Compound, Space group, System, Functional, Bulk modulus B_0 [GPa], measured
Fe3Pd13, #38, -, r²SCAN, 182, -
AgGaGeS4, I-4, no spin, r²SCAN, 40, -
ordered Sr0.2Ca0.8O, #12, -, r²SCAN, 110, -
UMoO5, Pcca, -, r²SCAN+U, 164, -
ordered Sb2Se2.625S0.375, #2, -, r²SCAN+rVV10, 26, -
ordered ZnSe0.25S0.75, #160, -, r²SCAN, 75, -
La2MgNiO6, #148, -, r²SCAN+U, 168, -
CuO, P42/mmc, -, r²SCAN, 167, -
RbKS, Pnma, -, r²SCAN, 20, -
half-Heusler NaCdAs, -, -, r²SCAN, 45, -
Ca(SH)2, #164, -, r²SCAN, 17, -
ordered Hf0.5Ti0.5O2, #13, -, r²SCAN, 167, "Hf0.5Ti0.5O2 (columbite-type (alpha-PbO2), disordered cations, Pbcn): bulk modulus = 147 GPa (ceramic, 300 K, high-pressure x-ray diffraction)"